r2SCAN+D3(BJ) gives SnSSe [R3m, rhombohedral] (fixed WSSe cell) a DOS within ~0.2 eV of E$_{F}$ of 0.507 states/eV per atom and a Fermi-surface average of v$_{F}$ of 5.856 10⁵ m/s. PBE gives CaCd2 [I4/mmm] a DOS within ~0.2 eV of E$_{F}$ of 0.426 states/eV per atom. PET-OMat-S (machine-learned potential) predicts that SnSi$_{9}$C$_{2}$ [Cm, monoclinic] (under uniaxial strain of -1% in the [010] direction) has a volume of 17 Å3/atom. PBEsol gives SnHfSrBaO$_{6}$ [P4/n, tetragonal] an electron effective mass of 0.36 m₀. HSE06@PBE predicts that Mg$_{2}$GeSiO$_{6}$ [Cc, monoclinic] has a calculated electronic band gap of 5.3 eV. GW (G0W0 from PBE) gives t-ZrO$_{2}$ (uniaxial [110] strain of +2%, laterally clamped) a calculated electronic band gap of 5.3 eV. Experimentally, unstrained ZrO2 (tetragonal, P42/nmc) has a band gap of 5.8 eV. r2SCAN gives CuAgTi$_{2}$ [P4mm, tetragonal] (+0.75% biaxial strain parallel to (001)) a volume of 16 Å3/atom. PET-OMAD-S (machine-learned potential) predicts that Ba2N [R-3m] has a volume of 34 Å3/atom. As measured, it has a volume of 35.03 Å³/atom (293 K, diffraction). SevenNet-l3i5 (machine-learned potential) predicts that Fe$_{2}$RuBiO$_{6}$ [R3, rhombohedral] has a lowest optical phonon frequency at Γ (imaginary shown as negative) of 98.07 cm^-1. PBE predicts that Ti$_{2}$ZrHfO$_{8}$ [I$\bar{4}$, tetragonal] (-1.2% biaxial strain parallel to (001)) has a volume of 11 Å3/atom. AM05 gives BiMn [P6$_{3}$/mmc, hexagonal] (-1.5% biaxial strain parallel to (11$\bar{2}$0)) a volume of 21 Å3/atom. PBEsol gives Na$_{2}$H$_{3}$ [R$\bar{3}$c, rhombohedral] a DOS within ~0.2 eV of E$_{F}$ of 0.422 states/eV per atom.